[DD-RSH-CAM with spin-orbit coupling] monoclinic bismuth trioxide: calculated energy by which the lowest direct gap exceeds the band gap with the DD-RSH-CAM functional = 0.18 eV
[DFT (r2SCAN)] tetragonal InNi₂Pd₉Se₂ (P4/mmm): formation energy from the elements = -0.23 eV atom⁻¹
[r2SCAN+U] TiSbO2 (Cmc21): formation energy from the elements = -2.42 eV atom⁻¹
[DFT (r2SCAN)] orthorhombic BCr₃O₆ (Pnma): volume = 9.2 A^3/atom [lab value: volume = 9.14 Å³/atom (diffraction)]
[DFT-PBEsol] orthorhombic Pd₇Te₂V₂ (Amm2): bulk modulus = 133 GPa
[hybrid DFT (HSE06)] cubic F₆GePd (Fm3̄m): volume = 15.6 A^3/atom
[r2SCAN+DMFT at 600 K with a fixed double counting, paramagnetic] orthorhombic C₄Cr₄PSiTa₂ (Pmma), double counting: fixed, bands: r2scan, kelvin: 600: energy gap from paramagnetic DMFT = 0.0 eV, max. long-lived local moment mz (DMFT, PM phase) = 0.92 μ_B, largest instantaneous local magnetic moment along one axis from DMFT = 2.13 μ_B
[DFT (r2SCAN)] monoclinic C₃Mg₂Mn₂ (C2/m): maximum local moment m_max = 0.97 μ_B, magnetization = 0.00 T, abs((N_↑ − N_↓)/(N_↑ + N_↓)) at EF = 0.00 %, energy change from FM to the most stable non-FM ordering = -28 meV per magnetic atom